Computed values

| Crystal | Space group | Case | Method | Remark | Result | experimental value |
|---|---|---|---|---|---|---|
| YGa$_{2}$Al$_{3}$N$_{6}$ | P3m1 | - | HSE06@PBE | - | theoretical smallest direct gap 3.354 eV | - |
| ordered In$_{0.5}$Al$_{0.5}$N | P3m1 | biaxially strained by -2% in the (11-20) plane | GGA-PBE | - | energy relative to the unstrained cell 9.965 meV/atom; mean in-plane stress, positive in tension -5.963 GPa | - |
| Na2SnV3O8 | Cc | - | PBE+U | - | lattice constant a 6.117 Å; lattice constant b 10.86 Å; lattice constant c 10.16 Å; β of the conventional cell 90.30 ° | - |
| TiMoCoAl | Pmmm | - | GGA-PBE | - | lowest optical phonon at the zone centre (negative if imaginary) 115.1 cm⁻¹ | - |
| LaScO$_{3}$ (lanthanum scandium oxide) | P3m1 | - | SevenNet-l3i5 (machine-learned potential) | - | lowest optical phonon at the zone centre (negative if imaginary) 118.1 cm⁻¹ | - |
| BaPbZr$_{2}$O$_{6}$ | Pmm2 | -1.5% uniaxial deformation along [001] | rVV10 | - | theoretical band gap 3.23 eV | - |
| ordered AlSe$_{0.5}$S$_{0.5}$ | P-3m1 | same cell size and shape as Ga$_{2}$SeS | GW (G0W0 from PBE) | - | theoretical smallest direct gap 3.294 eV | - |
| InCuO | Cmme | - | SevenNet-l3i5 (machine-learned potential) | doubtful: it relaxed to a cell whose proportions differ from the given one's by over 8%; without LO-TO splitting | highest zone-center phonon 573 cm-1 | - |
| CoCu$_{3}$Al$_{3}$ | R3m | - | GGA-PBEsol | - | lattice constant a 2.693 Å; lattice constant c 42.18 Å; density 6.213 g/cm³; mean distance to the nearest neighbour 2.507 Å; shortest distance from Cu to its first shell of neighbours 2.539 Å; longest distance from Cu to its first shell of neighbours 2.693 Å | - |
| AlGa$_{5}$P$_{6}$ | Cm | - | GGA-PBE | - | formation energy -0.46 eV/atom | - |
| In2GaAlN4 | I-42m | - | PET-OMAD-S (machine-learned potential) | - | energy relative to the I-4 order 29.65 meV/atom | - |
| In$_{2}$Cu | Fm-3m | +1.6% uniaxial deformation along [001] | LDA | - | density of states within about 0.2 eV of the Fermi level 0.327 states/eV per atom; mean Fermi velocity 12.85 10⁵ m/s; energy relative to the unstrained cell 1.690 meV/atom; uniaxial stress, positive in tension 1.692 GPa | - |
| TiCo$_{2}$Pd | P4mm | - | GGA-PBE | - | lowest optical phonon at the zone centre (negative if imaginary) 108.6 cm⁻¹ | - |
| Co$_{21}$B$_{6}$Sn$_{2}$ | Fm-3m | - | GGA-PBE | - | formation energy -0.18 eV/atom | - |
| AlBiFe2O6 | R3, rhombohedral | in the TiBiFe2O6 lattice | r²SCAN | - | theoretical smallest direct gap 1.383 eV | - |
| TaSbO$_{5}$ | Cmmm | pressurized to 10 GPa | HSE06@PBE | - | theoretical smallest direct gap 2.609 eV | - |
| Sc3B4N7 | Cm | at 2 GPa | PBE0 | - | theoretical smallest direct gap 2.865 eV | - |
| SrTiO$_{3}$ (strontium titanium trioxide) | Amm2 | - | rev-vdW-DF2 | - | volume 12.2 Å³/atom | SrTiO3 (Pm-3m): volume = 11.91 Å³/atom (diffraction) |
| SnGe2Te3 | C2/m | - | GGA-PBE | - | volume 29.0 Å³/atom | - |
| MnTe (manganese monotelluride) | Cmcm | biaxially strained by +4.5% in the (001) plane | GGA-PBEsol | - | lattice constant a 4.107 Å; lattice constant b 7.678 Å; lattice constant c 5.644 Å; density 6.812 g/cm³; mean distance to the nearest neighbour 2.804 Å; shortest distance from Te to its first shell of neighbours 2.804 Å | unstrained MnTe (α, NiAs type, P63/mmc): density = 6.062 g/cm³ (298 K, X-ray unit cell volume) |
| ordered W$_{0.75}$Mo$_{0.25}$Se$_{2}$ | Pmm2 | - | GFN1-xTB (tight binding) | - | hole mass (harmonic mean over directions) 0.760 m_e | - |
| ScYN$_{2}$ | C2/m | - | GGA-PBE | - | mean distance from the Y site to its 6 nearest neighbours 2.402 Å | - |
| ordered GeS$_{0.5}$Se$_{0.5}$ | - | freestanding sheet | GGA-PBE | - | electron affinity 3.35 eV | - |
| ordered K$_{0.5}$Li$_{0.5}$NbO$_{3}$ | R3m | R3m ordering, 20% unlike pairs | GGA-PBE | - | volume 15.1 Å³/atom | - |